First-principles data

* gamma-NaAsSe₂ (Pc, no. 7): r²SCAN, static, by perturbation theory maximum static SHG coefficient for parallel polarizations 176.58 pm/V, powder-averaged static SHG coefficient 76.32 pm/V
* Ti₄Nb₃Al(211) surface (Im3̄m, no. 229): r2SCAN E_surf 2.2 J m⁻²
* YZr₄N₆ (Cmcm, no. 63): r²SCAN, at 300 K with vibrations vibrationally corrected r²SCAN volume at 300 K 12.88 Å3/atom
* BaAgCuSiTe₄ (P3₁, no. 144): r2SCAN energy relative to competing phases 18 meV per atom
* BiThNSe₂ (P4/nmm, no. 129), temperature: 300: Boltzmann equation in r²SCAN+rVV10 Tr(κ_L)/3 at 300 K from DFT (r2SCAN) and the Boltzmann transport equation 3.92 W/m-K, lattice contribution to the thermal conductivity along the least conducting axis at 300 K, calculated by solving the BTE with the r²SCAN functional 0.58 W/m-K, ratio of maximum to minimum directional lattice thermal conductivity at 300 K from the Boltzmann transport equation with the r2SCAN functional 9.67, mean phonon Γ/ω at 300 K (r2SCAN BTE) 2.83 %, off-diagonal share of the lattice thermal conductivity at 300 K from r2SCAN Boltzmann transport 4.37 %
* CsYTe₂ (R3̄m, no. 166), temperature: 900, bands: hse06, carriers: holes, doping: 19: AMSET without the carriers' screening of phonons (r²SCAN's bands fitted to HSE06's, with spin-orbit coupling) Seebeck coefficient calculated with AMSET at 900 K and a hole concentration of 10¹⁹ cm⁻³ 378 μV/K, peak thermoelectric power factor (PF) for holes calculated with AMSET at 900 K 3.1 μW/(cm K²), maximum p-type power factor along the best axis at 900 K from AMSET 4.2 μW/(cm K²), p-type power factor anisotropy at 900 K (AMSET, best-axis peak over worst-axis value at the same doping) 4.0, dimensionless figure of merit at 900 K, optimized over hole concentration, for an assumed phonon thermal conductivity 0.24
* beta-GeTe: r²SCAN+rVV10 computed energy gap 0.1 eV [experiment: GeTe (amorphous): optical gap = 0.5 eV (300 K, photon energy where absorption coefficient is 100 cm-1, optical absorption)]
* BeGa₂S₄ (I4̄, no. 82): r²SCAN+rVV10 mean atomic volume 19 Å3/atom
* chalcopyrite AgAlSe2 (I-42d): HSE06 computed smallest valence-to-conduction band separation at the same k-point 2.34 eV [experiment: band gap = 2.7 eV (powder, diffuse reflectance)]
* Li₅Sc₄WIr₄AuSn₅ (I4̄, no. 82): r²SCANh (remark: without LO-TO splitting) ω_max(Γ) 405 1/cm
* TbReCo (P3m1, no. 156): r2SCAN ρ 13.05 g/cm^3, energy relative to competing phases 67 meV per atom, DOS(E_F) 0.74 per eV per atom
* Sc₂PbN (P6₃/mmc, no. 194): PBEsol enthalpy of formation -1.3 eV atom⁻¹